{"formula": "monoclinic ScB3N4", "sg": "Pm", "xc": "HSE06", "volume per atom [Å^3/atom]": 8}
{"formula": "trigonal MgHg2Zn3Se6", "sg": "P3m1", "xc": "r2SCANh", "volume per atom [Å^3/atom]": 25}
{"formula": "1T-TaSe2", "case": "-1.6% [11-20] uniaxial strain", "xc": "rVV10", "volume per atom [Å^3/atom]": 23, "observed": "unstrained TaSe2 (P63/mmc): volume 21.58 Å³/atom (diffraction)"}
{"formula": "MoPt", "sg": "P4/mmm", "xc": "PET-OMAD-S (machine-learned potential)", "B0 [GPa]": 284}
{"formula": "beta-Ga2Se3", "sg": "Cc", "xc": "r²SCAN", "Debye temperature from elastic constants [K]": 241.6}
{"formula": "K2BaMo2O8", "sg": "R-3m", "case": "-2% uniaxial strain along [1-100]", "xc": "PBEsol", "strain energy [meV per atom]": 0.774, "uniaxial normal stress (compression negative) [GPa]": -0.722}
{"formula": "rhombohedral Cr2MoFe", "sg": "R-3m", "xc": "PBEsol+SOC", "density of electronic states g(E) within roughly 0.4 eV on either side of the Fermi level [states/eV per atom]": 1.215, "max. atomic spin moment ms [μ_B]": 1.819, "largest magnitude of the atomic orbital moment μL [μ_B]": 0.050}
{"formula": "defect stannite ZnIn2Se4", "xc": "r2SCAN+rVV10", "volume per atom [Å^3/atom]": 27, "observed": "ZnIn2Se4 (I-4): volume 26.60 Å³/atom (diffraction)"}
{"formula": "rhombohedral In6GaP4As3", "sg": "R3m", "xc": "PBEsol", "remark": "without LO-TO splitting", "ω_max(Γ) [cm-1]": 325}
{"formula": "tetragonal YRu2B2", "sg": "I4/mmm", "xc": "SevenNet-l3i5 (machine-learned potential)", "ΔEf [eV/atom]": -0.5}
{"formula": "triclinic Mg2ZnIn2Se6", "sg": "P1", "xc": "PBEsol", "average distance from Mg to its 4 nearest neighbors [angstrom]": 2.574}
{"formula": "monoclinic TeCl3", "sg": "Cm", "case": "at 2 GPa", "xc": "DSH", "calculated bandgap energy [eV]": 4.5}